SnGe2Si3N8 (space group Pm, #6), -1.2% biaxial strain in the (010) plane
functional: r²SCAN
static permittivity: 10

CdS (space group P63mc, #186), at 1 GPa
functional: PBE
remark: doubtful
static permittivity: 10
lab value: CdS (hexagonal, P63mc) at ambient pressure: static permittivity 8.9 (single crystal)

LiF
functional: PBE
static permittivity: 11
lab value: static permittivity 8.8

BTiN2Cl (space group I-4m2, #119)
functional: PBEsol
static permittivity: 39

orthorhombic BaTiO3, +1% uniaxial strain along [010]
functional: PBE
static permittivity: 119
lab value: unstrained BaTiO3 (orthorhombic perovskite, Amm2): static permittivity 800 (213 to 268 K, approximate, below 100 MHz)

Ba2ZrSnO6 (space group P4/mmm, #123)
functional: PBEsol
static permittivity: 31

fluorite-type MgF2 (space group Fm-3m, #225)
functional: LDA
static permittivity: 8
lab value: MgF2 (P42/mnm): static permittivity 5 (bulk value)

YGaN2 (space group P3m1, #156), +1.2% biaxial strain in the (0001) plane
functional: PBEsol
remark: doubtful
static permittivity: 15

LiBr (space group P63/mmc, #194)
functional: PBE+D2
static permittivity: 6
lab value: LiBr (Fm-3m): static permittivity 13.2 (table mostly at 300 K)

wurtzite AlSb
functional: PBEsol
remark: doubtful
static permittivity: 13
lab value: AlSb (F-43m): static permittivity 11 (300 K)

YAlO3 (space group I4/mcm, #140)
functional: PBEsol
static permittivity: 29
lab value: YAlO3 (Pnma): static permittivity 16 (298 K)

InGaAlP3 (space group P3m1)
functional: PBE
remark: doubtful
static permittivity: 13

TiSn3O8 (space group Cmmm, #65)
functional: PBEsol
static permittivity: 21

M-type LuTaO4
functional: PBEsol
static permittivity: 20
lab value: LuTaO4 (M'-type fergusonite, P2/a, P2/c): static permittivity 16.2 (ceramic, 300 K, infrared reflectivity fit)

alpha-CsCl (space group Pm-3m, #221), at 1.5 GPa
functional: PBEsol
static permittivity: 7
lab value: CsCl (Pm-3m) at ambient pressure: static permittivity 7.2 (infrared reflectivity oscillator fit)

K2NiCl4 (space group P4/mmm, #123)
functional: PBEsol
remark: doubtful
static permittivity: 5

B3 MgO
functional: PBE
static permittivity: 6
lab value: MgO (phase not stated): static permittivity 9.6 (77 K, microwave, typical value)

CsBe2BO3F2 (space group R32, #155)
functional: PBEsol
static permittivity: 5

ZrO2 (space group P42/nmc), at 6 GPa
functional: PBEsol
static permittivity: 37
lab value: ZrO2 (tetragonal, P42/nmc) at ambient pressure: static permittivity 26 (ceramic, 298 K, at 100 kHz)

GaN
functional: PBEsol
static permittivity: 10
lab value: static permittivity 9 (wurtzite)

MgZn2O3 (space group I-4m2, #119), +0.5% biaxial strain in the (100) plane
functional: PBEsol
static permittivity: 8

Al3As2Sb (space group I-4m2, #119)
functional: r²SCAN
static permittivity: 11

Li3LaPAs (space group P3m1, #156)
functional: PBE
remark: doubtful
static permittivity: 32

NaLi2F3 (space group Immm, #71), at 4.5 GPa
functional: PBEsol
static permittivity: 33